DFT results

Calculations on In2PSb (R-3m) with r2SCAN yield a DOS within ~0.2 eV of EF of 0.449 states/eV per atom, an average Fermi velocity of 7.850 10⁵ m/s, a modulus of rigidity (Hill average) of 26.58 GPa, a VRH Young's modulus of 70.25 GPa, an elastic stiffness coefficient c11 of 100.7 GPa and an elastic stiffness coefficient c12 of 51.47 GPa. Calculations on rubidium (Im-3m, #229) ((111)-plane biaxial strain: +0.8%) with r2SCAN yield a DOS within ~0.2 eV of EF of 0.826 states/eV per atom, an average Fermi velocity of 8.203 10⁵ m/s, a directionally averaged bare plasma frequency of 3.801 eV, a basal-plane Drude plasma energy ħω_p of 3.804 eV, a free-carrier plasma energy in the c direction of 3.796 eV and a direction-averaged ρλ of 26.73 10⁻¹⁶ Ω m². When unstrained Rb (Im-3m) is measured, the plasma energy is 3.65 eV (from optical plasma edge, core polarisation neglected). With MACE-MPA-0 (machine-learned potential), we obtain for TiRhCuAl (P4mm) a ΔEf of -0.56 eV per atom. With GFN1-xTB (tight binding), we obtain for cubic boron arsenide a volume per atom of 13.1 Å³/atom. In the lab, it shows a volume of 13.63 Å³/atom (diffraction).